DFT results

Calculations on the rock-salt zirconium carbide(001) surface (Fm-3m) (film thickness 14.0 Å) with DFT (PBE) yield an E_vac − EF of 4.05 eV. In experiments on ZrC (Fm-3m), the work function is 3.9 eV. Calculations on the Sc_Hf defect in CdI2-type hafnium disulfide (1-in-9 doping, with +3% equibiaxial strain parallel to (0001)) with revPBE (remark: doubtful: it includes the strain energy of another functional's geometry) yield a ΔE_sub of 0.61 eV. Calculations on a film with its surfaces parallel to the (001) planes of CoCu2 (~11 Å thick) with DFT (PBEsol) yield an E_vac − EF of 4.75 eV. Calculations on the C_N defect (next to 6 Mo) in hexagonal WMo3N4 (P-6m2) (site fraction 1/16) with DFT-LDA yield a ΔE_sub of 0.97 eV. Calculations on the orthorhombic PtNiSi2(010) surface (Pmc21) (film thickness 17.4 Å) with PBE+rVV10L yield an E_vac − EF of 4.75 eV. Calculations on the (100) surface of tetragonal TlGaTe2 (thallium gallium telluride) (I4/mcm) (film thickness 8.4 Å) with r2SCAN meta-GGA yield a VBM depth below vacuum of 5.65 eV. Calculations on the rhombohedral MgCdSe2(11-20) surface (R3m) (film thickness 8.5 Å) with WC (remark: doubtful: it includes the strain energy of another functional's geometry) yield a surface energy σ of 0.40 J/m2. With DFT (PBE), we obtain for HInO2 (Pmn21) a cell parameter a of 3.337 angstrom, a b-axis length of 4.643 angstrom and a c-axis length of 5.373 angstrom. As measured, it has a = 3.27, b = 4.56, c = 5.26 Å (diffraction, on the paper's own axes). Calculations on a neutral Cd-on-Zn antisite in CdZnSe2 (R3m) (under +2% of biaxial strain in the (0001) plane ({111} on the underlying cubic axes), 28-atom cell) with PBE0@PBE yield a calculated widest DOS gap near the Fermi level EF of 2.485 eV and a calculated energy separation between the highest filled and lowest empty states of 2.485 eV. In experiments on undoped CdZnSe2 (alloy, F-43m), the band gap is 2.1 eV (experimental value quoted from Adachi's 2009 compilation). Calculations on the Mg_Zn defect in orthorhombic PdZnAl4 (I222) (1-in-4 doping, with -1.2% equibiaxial strain parallel to (100)) with PET-OMAD-S (machine-learned potential) yield a ΔE_sub of 0.82 eV. Calculations on the As_Si defect (site 1 of 5) in monoclinic W3GeSi5 (Cm) (site fraction 1/15) with DFT (PBE) (remark: doubtful: it includes the strain energy of another functional's geometry) yield a ΔE_sub of 1.22 eV. Calculations on the Ag_Pt defect in niggliite (PtSn) (6.25% Ag doping) with DFT (PBEsol) yield an electronic density of states near the Fermi level (within about 0.4 eV) of 0.394 states/eV per atom. Calculations on rhombohedral CdHgSTe (R3m) with Stillinger-Weber (force field) yield a cell volume per atom of 29.1 A^3/atom. Calculations on InGa3C3 (P-6m2) with PET-OMat-S (machine-learned potential) yield a lowest zone-center optical phonon frequency (negative if imaginary) of 76.73 cm⁻¹. With PBE+D3(BJ), we obtain for a two-dimensional crystal of monoclinic Bi3SbSe3Te3 (Pm) (1L) an electron affinity of 4.72 eV. Calculations on the orthorhombic Ta3CN2(010) surface (Amm2) (film thickness 18.5 Å) with PET-OMAD-S (machine-learned potential) yield a surface energy σ of 3.22 J/m2. With LAK, we obtain for tetragonal Sr2HfZrO6 (P4/mbm) (remark: doubtful: it includes the strain energy of another functional's geometry) an enthalpy of formation of -3.70 eV atom⁻¹. With PBEsol+D3(BJ), we obtain for the trigonal GaAlInP3(11-20) surface (P3m1) (film thickness 9.9 Å) an electron affinity of 4.43 eV. With r2SCAN+rVV10, we obtain for rhombohedral Zn2Al3CrS8 (R-3m) a max. atomic spin moment ms of 2.733 Bohr magnetons. Calculations on a neutral Te-on-Zn antisite in HgZnTe2 (R3m) (28-atom cell) with r2SCANh yield a calculated widest DOS gap near the Fermi level EF of 1.250 eV and a calculated energy separation between the highest filled and lowest empty states of 1.250 eV. With DFT (PBE), we obtain for tetragonal YScV2Si4S4 (I4mm) an electronic density of states near the Fermi level (within about 0.4 eV) of 0.441 states/eV per atom. Calculations on the fluorite-type cobalt disilicide(110) surface (film thickness 9.4 Å) with DFT (PBE) yield an electronic density of states near the Fermi level (within about 0.2 eV) of 0.546 states/eV per atom. Calculations on the monoclinic Ga3AlP3As(010) surface (Cm) (film thickness 3.9 Å) with DFT-LDA (remark: doubtful: it includes the strain energy of another functional's geometry) yield a surface energy σ of 0.76 J/m2. Calculations on the Y_Zr defect in a sheet of ZrSeTe (25% Y doping) with DFT (PBE) (remark: doubtful) yield an electronic density of states near the Fermi level (within about 0.4 eV) of 0.226 states/eV per atom.